Task: estimate the vdW-DF-cx result for BaZnOS in Cmcm.
Answer: E_f -1.9 eV atom⁻¹

Task: estimate the r2SCANh result for rhombohedral praseodymium aluminate.
Answer: E_f -3.6 eV atom⁻¹

Measurements on Sn3 Zr5 (P63/mcm) find a formation enthalpy of -569.6 kJ/mol (direct synthesis calorimetry).
Q: What does DFT-PBEsol give for hexagonal Sn3 Zr5 in P6₃/mcm?
A: The E_f is -0.6 eV atom⁻¹.

Experimentally, GdIr2 (Fd-3m) has a formation enthalpy of -210 kJ/mol (powder, direct synthesis calorimetry).
Q: What does optB86b-vdW give for GdIr2 in Fd-3m?
A: The E_f is -0.8 eV atom⁻¹.

Task: estimate the RPBE result for Ce3Ga3Ge2O10S3 in P-62c.
Answer: E_f -2.0 eV atom⁻¹

Q: What does optB88-vdW give for monoclinic B3 Ca5 F1 O9 in Cm?
A: The E_f is -3.3 eV atom⁻¹.

In the lab, Ni1 Pr1 (Cmcm) shows a formation enthalpy of -56.2 kJ/mol (CrB type).
Task: estimate the r2SCAN+rVV10 result for orthorhombic Ni1 Pr1 in Cmcm.
Answer: E_f -0.2 eV atom⁻¹

Experimentally, ZnMn2O4 (I41/amd) has a formation enthalpy of -1337 kJ/mol, or -1.9796 eV/atom (hetaerolite, 298.15 K).
Q: What does revPBE+D3 give for hetaerolite (zinc manganite)?
A: The E_f is -1.6 eV atom⁻¹.

Task: estimate the HSEsol result for wurtz-stannite Cu₂CdSiS₄.
Answer: E_f -0.7 eV atom⁻¹

Q: What does r2SCAN+D3 give for kamiokite (Fe₂Mo₃O₈) (remark: D3 may have made this false)?
A: The E_f is -1.9 eV atom⁻¹.

When In(OH)3 (Im-3) is measured, the formation enthalpy is -1.33 eV/atom (298 K).
Q: What does BLYP give for In(OH)3 in R-3?
A: The E_f is -1.2 eV atom⁻¹.

In experiments on ZrC (Fm-3m), the formation enthalpy is -1.0191 eV/atom (298 K).
Q: What does RPBE give for rock-salt zirconium carbide in Fm3̄m?
A: The E_f is -0.8 eV atom⁻¹.

When CoTiO3 (R-3) is measured, the formation enthalpy is -1207.5 kJ/mol (trigonal, 298 K).
Task: estimate the DFT-PBEsol result for rhombohedral cobalt titanate (CoTiO₃) in R3̄.
Answer: E_f -2.1 eV atom⁻¹

Experimentally, SrHfO3 (Pnma) has a formation enthalpy of -426.26 kcal/mol (298 K).
Q: What does SCAN give for orthorhombic perovskite strontium hafnate in Pnma?
A: The E_f is -3.6 eV atom⁻¹.

Task: estimate the SCAN result for orthorhombic iridium diselenide (IrSe₂) in Pnma.
Answer: E_f -0.4 eV atom⁻¹

Measurements on Ag2MoO4 (Fd-3m) find a formation enthalpy of -840.9 kJ/mol, or -1.245 eV per atom.
Q: What does BLYP give for cubic silver molybdate (Ag₂MoO₄) in Fd3̄m?
A: The E_f is -1.3 eV atom⁻¹.

In experiments on HfMn2 (P63/mmc), the formation enthalpy is -61 kJ/mol (give or take 0.021, by direct synthesis calorimetry).
Task: estimate the r2SCAN+rVV10 result for C14 HfMn₂.
Answer: E_f -0.2 eV atom⁻¹

Q: What does r2SCAN+D4 give for Y5Si3 in P63/mcm?
A: The E_f is -0.8 eV atom⁻¹.

As measured, Co2TiGa (Fm-3m) has a formation enthalpy of -0.5617 eV/atom (powder, 298 K, high-temperature direct synthesis calorimetry).
Q: What does BLYP give for Co2TiGa in Fm-3m?
A: The E_f is -0.4 eV atom⁻¹.

Task: estimate the PBE+D3 result for K2PdSe10 in Pbam.
Answer: E_f -0.4 eV atom⁻¹

Task: estimate the revPBE+D3 result for monoclinic Cl1 Nb1 O8 Pb2 Se2 in P2₁ (remark: D3 may have made this false).
Answer: E_f -1.4 eV atom⁻¹

Q: What does BLYP give for trigonal Ca1 N2 Zn2 in P3̄m1?
A: The E_f is -0.4 eV atom⁻¹.

Task: estimate the vdW-DF-cx result for chalcopyrite silver aluminum telluride.
Answer: E_f -0.3 eV atom⁻¹

Q: What does HSE06+D3 give for orthorhombic palladium iodate (Pd(IO₃)₂) in Pbca?
A: The E_f is -0.2 eV atom⁻¹.